Computed values

[HSE06] tetragonal lithium aluminum selenide in I-42d, (110) facet, 10.3-Å-thick slab: calculated lowest direct band-gap energy E_dir = 3.661 eV [expt.: bulk LiAlSe2 (Pna21): band gap = 3.6 eV (powder, optical band gap)]
[r2SCAN] Cd3ZnS3Te in Cm, (010) surface, 10.3 Å film: calculated band gap E_g = 2.0 eV
[r2SCAN+D3(BJ)] triclinic WReS4 in P-1, 2D form, 2-layer stack: average nearest-neighbor distance ⟨d_NN⟩ = 2.382 Å, out-of-plane distance between the outermost atoms = 9.728 Å, average layer spacing d_avg = 6.193 Å
[r2SCAN+rVV10] Hf2CuIn in I4/mmm: D(E) averaged from about 0.2 eV below to about 0.2 eV above E_F = 0.626 states/eV per atom